orthorhombic Ga$_4$N$_3$P in #38; r²SCAN; calculated band-gap energy 0.0 eV
trigonal ordered GaTe$_{0.5}$Se$_{0.5}$ in #164; evGW0@r2SCAN; calculated band-gap energy 1.6 eV; vs measured: GaTe0.5Se0.5 (alloy, monoclinic, C2/m): band gap 1.8 eV (nanostructure, photoluminescence)
monoclinic AsBi$_3$Sb$_2$Y$_6$ in #5, -1.5% uniaxial deformation along [100]; r²SCAN; calculated band-gap energy 0.0 eV
orthorhombic Na$_2$MnS$_2$ (sodium manganese sulfide) in #72; HSE06 (remark: not the ground state); calculated band-gap energy 2.6 eV
Nb3MoRu2 in P4/mmm, -1% biaxial strain in the (001) plane; HSE06; calculated band-gap energy 0.0 eV
ZnGa2S2TeSe in P1, +0.8% uniaxial strain along [001]; PBEsol; calculated band-gap energy 1.5 eV
beta-tungsten monoboride, (001)-plane biaxial strain: +1.2%; HSE06; calculated band-gap energy 0.0 eV; vs measured: unstrained WB (Cmcm): band gap 0 eV (a metal, no gap)
C7H7ClO4 in P-1, +4.5% biaxial strain in the (010) plane, other dimensions held; HSE06+D3; calculated band-gap energy 4.0 eV
NaCu7O4 in C2/m; PBEsol0; calculated band-gap energy 3.0 eV
monoclinic Cu$_2$GeS$_3$ (copper germanium sulfide) in #8, Cm-type ordering; r²SCAN; calculated band-gap energy 0.0 eV; vs measured: Cu2GeS3 (Cc): band gap 1.59 eV (exciton photoluminescence)
LaTaO4 in Cmc21, +2.25% shear strain between [001] and [100]; HSE06; calculated band-gap energy 5.0 eV
monoclinic C$_{10}$H$_4$Br$_2$N$_4$S$_4$ in #14, P = 1 GPa; HISS; calculated band-gap energy 2.0 eV
monoclinic CdPSb in #5; HSE06; calculated band-gap energy 0.8 eV
rhombohedral As$_3$Ga$_4$In$_3$P$_4$ in #160; PBEsol (remark: doubtful: the gap is so narrow that the bands may be crossed or inverted); calculated band-gap energy 0.1 eV
Ti3V2N4 in C2/m, at 8 GPa; HISS; calculated band-gap energy 0.0 eV
tetragonal Ge$_5$Mg$_2$O$_8$Zn in #99, P = 0.5 GPa; HSE06; calculated band-gap energy 1.3 eV
monoclinic Ag$_3$CrF$_7$ (silver chromium fluoride) in #8, with the lattice vectors of Ag$_3$TiF$_7$; HSE06 (remark: doubtful); calculated band-gap energy 1.2 eV
orthorhombic AlAsIn$_2$Sb$_2$ in #22, +3% uniaxial deformation along [001]; HSE06; calculated band-gap energy 0.0 eV
tetragonal TiOF (titanium(III) oxyfluoride) in #92, with the lattice vectors of VOF; HSE06; calculated band-gap energy 2.3 eV
FrLiHgSe2 in I-4m2; HSE06; calculated band-gap energy 1.6 eV
monoclinic Al$_5$As$_2$BNP$_3$ in #6; revTPSS; calculated band-gap energy 0.0 eV
rhombohedral intermetallic Ta$_2$W$_3$Ti$_2$ in #166; HSE06; calculated band-gap energy 0.0 eV
Sn4P5N3 in R3; LDA; calculated band-gap energy 0.0 eV
RuAl3 in P63/mmc, +2% biaxial strain in the (11-20) plane; PBEsol; calculated band-gap energy 0.0 eV
ordered W$_{0.5}$Mo$_{0.5}$O$_3$, sheet, isotropic in-plane strain of -0.8%; LDA+SOC; calculated band-gap energy 1.3 eV
monoclinic As$_2$O$_8$PbTi in #12, (010)-plane biaxial strain: +1.5%; HSE06; calculated band-gap energy 4.1 eV
Cr2OTeBr2 in Pmmn, at 1 GPa; HSE06; calculated band-gap energy 0.0 eV
monoclinic MgSnN$_2$ (magnesium tin nitride) in #8; PBEsol+D3; calculated band-gap energy 0.5 eV; vs measured: MgSnN2 (alloy, Fm-3m): band gap 2.3 eV
orthorhombic TiNbNiSi$_3$ (titanium niobium nickel silicide) in #38; BEEF-vdW; calculated band-gap energy 0.0 eV
trigonal InO$_3$Si in #162, -3% uniaxial deformation along [1$\bar{1}$00]; GW (G0W0@r2SCAN); calculated band-gap energy 4.3 eV
M'-type yttrium tantalate, applied [100]–[010] shear of +2.4%; sX-LDA; calculated band-gap energy 5.4 eV; vs measured: YTaO4 (P2/c): optical gap 5.1 eV (at an unstated temperature, from absorption and luminescence, on a powder)
rhombohedral BeCd$_3$S$_2$Se$_2$ in #160; PBE0; calculated band-gap energy 2.5 eV